First-principles data

rhombohedral RbLaS₂ in R3̄m, rhombohedral, lattice parameters set to KLaS₂ values by TASK (remark: doubtful) -> directionally averaged hole effective mass (harmonic mean) 1.297 m0
K3LiBr4 in Pm-3m by GGA-PBE -> directionally averaged hole effective mass (harmonic mean) 1.320 m0, polycrystalline shear modulus in the Voigt-Reuss-Hill approximation 8.27 GPa, E_VRH 20.96 GPa, max. Γ phonon freq. (computed cell) 135.8 cm⁻¹, Poisson's ratio (Voigt–Reuss–Hill average) 0.267, longitudinal wave speed c_L in a polycrystal 3.124 km/s
orthorhombic B₃NP₂ in Imm2, orthorhombic by GGA-PBEsol -> directionally averaged hole effective mass (harmonic mean) 0.282 m0, polycrystalline shear modulus in the Voigt-Reuss-Hill approximation 190.1 GPa, E_VRH 436.8 GPa, Poisson's ratio (Voigt–Reuss–Hill average) 0.149, empirical Vickers hardness estimate 28.70 GPa
rutile tin dioxide, at a pressure of 3 GPa by GLLB-SC -> directionally averaged hole effective mass (harmonic mean) 1.625 m0
tetragonal ordered Sn₀.₅Si₀.₅O₂ in I4̄, tetragonal, uniaxial strain ε = -2.4% along [001] by r²SCAN (remark: doubtful) -> directionally averaged hole effective mass (harmonic mean) 4.428 m0
zinc-blende CdTe in F-43m, -1.2% biaxial strain in the (001) plane by GGA-PBEsol -> directionally averaged hole effective mass (harmonic mean) 0.136 m0, polycrystalline shear modulus in the Voigt-Reuss-Hill approximation 13.87 GPa, E_VRH 37.57 GPa, ΔE vs. the undeformed cell 1.368 meV/atom, average in-plane stress (tensile positive) -0.500 GPa [experiment: unstrained CdTe (F-43m): shear modulus = 14.2 GPa; unstrained CdTe (cubic, F-43m): Young's modulus = 36.52 GPa; unstrained CdTe (zincblende, F-43m): hole mass = 0.66 m_e]
cubic CsZnCl₃ in Pm3̄m, cubic by WC -> directionally averaged hole effective mass (harmonic mean) 1.207 m0
calcite-type scandium borate in R3̄c, rhombohedral by GGA-PBEsol -> directionally averaged hole effective mass (harmonic mean) 1.614 m0, polycrystalline shear modulus in the Voigt-Reuss-Hill approximation 80.65 GPa, E_VRH 209.3 GPa, elastic tensor component C11 339.2 GPa, elastic tensor component C12 136.9 GPa
zinc-blende ZnS in F-43m, at 7.5 GPa by revPBE+D3(BJ) -> directionally averaged hole effective mass (harmonic mean) 0.380 m0 [experiment: ZnS (zincblende, F-43m) at ambient pressure: hole mass = 0.59 m_e (300 K)]
gallium antimonide-I, at a pressure of 4 GPa by RPBE+D3 -> directionally averaged hole effective mass (harmonic mean) 0.089 m0 [experiment: GaSb (F-43m) at ambient pressure: hole mass = 0.28 mₑ (of the heavy holes)]
vacancy-ordered double perovskite cesium hexachlorostannate, -1% (001) biaxial strain by GGA-PBEsol (remark: doubtful) -> directionally averaged hole effective mass (harmonic mean) 1.572 m0
cubic HfNiGe in F4̄3m, cubic, -2.4% (001) biaxial strain by WC -> directionally averaged hole effective mass (harmonic mean) 0.521 m0, ΔE vs. the undeformed cell 18.63 meV/atom, average in-plane stress (tensile positive) -7.747 GPa
diamond (carbon), -1% (001) biaxial strain by GLLB-SC -> directionally averaged hole effective mass (harmonic mean) 0.335 m0 [experiment: unstrained C (diamond, Fd-3m): hole mass = 0.75 m_e (300 K, density-of-states)]
trigonal CaMg₂Bi₂ in P3̄m1, trigonal, at a pressure of 1 GPa by WC -> directionally averaged hole effective mass (harmonic mean) 0.108 m0 [experiment: CaMg2Bi2 (P-3m1) at ambient pressure: hole mass = 0.46 m_e (single crystal, density-of-states mass from room-temperature Seebeck and Hall data)]
tetragonal ordered CdS₀.₅Se₀.₅ in P4̄m2, tetragonal, uniaxial strain ε = +1% along [001] by AM05 -> directionally averaged hole effective mass (harmonic mean) 0.205 m0, ΔE vs. the undeformed cell 0.110 meV/atom, applied uniaxial stress (σ > 0 for tension) 0.247 GPa
MgZn2O3 in I-4m2, +3% uniaxial strain along [001] by RPBE+D3 -> directionally averaged hole effective mass (harmonic mean) 0.710 m0
sphalerite zinc telluride, -1% (001) biaxial strain by LAK -> directionally averaged hole effective mass (harmonic mean) 0.237 m0, ΔE vs. the undeformed cell 2.151 meV/atom, average in-plane stress (tensile positive) -1.064 GPa [experiment: unstrained ZnTe (zinc blende, F-43m): hole mass = 0.6 m_e (single value)]
cubic Ga₃BP₄ in P4̄3m, cubic by PBE+D3 -> directionally averaged hole effective mass (harmonic mean) 0.312 m0
antifluorite rubidium telluride by GGA-PBEsol (remark: doubtful) -> directionally averaged hole effective mass (harmonic mean) 2.162 m0
rhombohedral ordered Sc₀.₅In₀.₅N in R3̄m, rhombohedral by GGA-PBEsol -> directionally averaged hole effective mass (harmonic mean) 0.402 m0, polycrystalline shear modulus in the Voigt-Reuss-Hill approximation 110.2 GPa, E_VRH 278.5 GPa, elastic tensor component C11 384.6 GPa, elastic tensor component C12 114.1 GPa
LiInO2 in I41/amd, +2% biaxial strain in the (001) plane, other dimensions held by PBE+D3 (remark: doubtful) -> directionally averaged hole effective mass (harmonic mean) 1.642 m0
tetragonal GaAl₂N₃ in I4/mmm, tetragonal, uniaxial strain ε = +1% along [100] by rev-vdW-DF2 -> directionally averaged hole effective mass (harmonic mean) 0.733 m0
Al2BP3 in I-4m2 by GGA-PBEsol -> directionally averaged hole effective mass (harmonic mean) 0.329 m0
tetragonal ordered Sc₀.₇₅Al₀.₂₅N in I4/mmm, tetragonal, +0.5% (001) biaxial strain by GGA-PBE -> directionally averaged hole effective mass (harmonic mean) 0.339 m0
BaSb2O6 in P-31m, on the lattice of SrSb2O6 by GLLB-SC (remark: doubtful) -> directionally averaged hole effective mass (harmonic mean) 1.799 m0
nitratine (sodium nitrate), at a pressure of 2.5 GPa by SCAN (remark: doubtful) -> directionally averaged hole effective mass (harmonic mean) 6.491 m0
marcasite FeS2 in Pnnm by GLLB-SC -> directionally averaged hole effective mass (harmonic mean) 0.721 m0
GaAl2P2As in P3m1, +2% biaxial strain in the (0001) plane by LDA -> directionally averaged hole effective mass (harmonic mean) 0.259 m0, ΔE vs. the undeformed cell 9.331 meV/atom, average in-plane stress (tensile positive) 3.514 GPa
MgCdTe2 in P-4m2 by GGA-PBEsol -> directionally averaged hole effective mass (harmonic mean) 0.277 m0, polycrystalline shear modulus in the Voigt-Reuss-Hill approximation 12.56 GPa, E_VRH 34.01 GPa, max. Γ phonon freq. (computed cell) 255.6 cm⁻¹, ΔE_mix vs. F4̄3m CdTe and F4̄3m MgTe 2.682 meV/atom, Poisson's ratio (Voigt–Reuss–Hill average) 0.353
Ga2AlAs3 in I-4m2 by GGA-PBEsol -> directionally averaged hole effective mass (harmonic mean) 0.123 m0
Al4SbAs3 in I-42m by r²SCAN+D3(BJ) -> directionally averaged hole effective mass (harmonic mean) 0.251 m0
B3 zinc oxide by PBEsol+D3(BJ) -> directionally averaged hole effective mass (harmonic mean) 0.285 m0 [experiment: ZnO (wurtzite, P63mc): hole mass = 0.59 m_e (single value)]